{"compound": "Y2GeS", "space_group": "R-3m", "method": "DFT (r2SCAN)", "E_f [eV per atom]": -1.7}
{"compound": "AgI", "space_group": "Cmme", "method": "r2SCAN+D3(BJ)", "remark": "doubtful: it relaxed to a cell whose proportions differ from the given one's by over 8%", "atomic volume [Å³/atom]": 35, "lab value": "AgI (P6mm): volume 34.45 Å³/atom (diffraction)"}